V₅Se₄ (C2/m) was studied in r2SCAN, where its theoretical band gap equals 0.00 eV.

Within HSE06, CaC₂S₂O₆F₆ (R-3) is found to have a theoretical band gap of 8.56 eV.

Within HSE06, NaGeTaO5 (C2/c) is found to have a theoretical band gap of 5.13 eV.

In2TeS4 (I4/m) was studied in DD-r2SCANH with spin-orbit coupling, where its theoretical band gap equals 2.71 eV.

Nb₃Au (Pm-3n) was studied in r2SCAN+rVV10, where its theoretical band gap equals 0.00 eV. When it is measured, the band gap is 0 eV (a metal, no gap).

BaCO₃ (R3m) was studied in r2SCAN, where its theoretical band gap equals 5.17 eV.

Mg₇Sc₁₆CrO₃₂ (P-43m) was studied in r2SCAN, where its theoretical band gap equals 0.77 eV.

Sr₆ScCr(BO₃)₆ (R-3) was studied in HSE06, where its theoretical band gap equals 5.46 eV.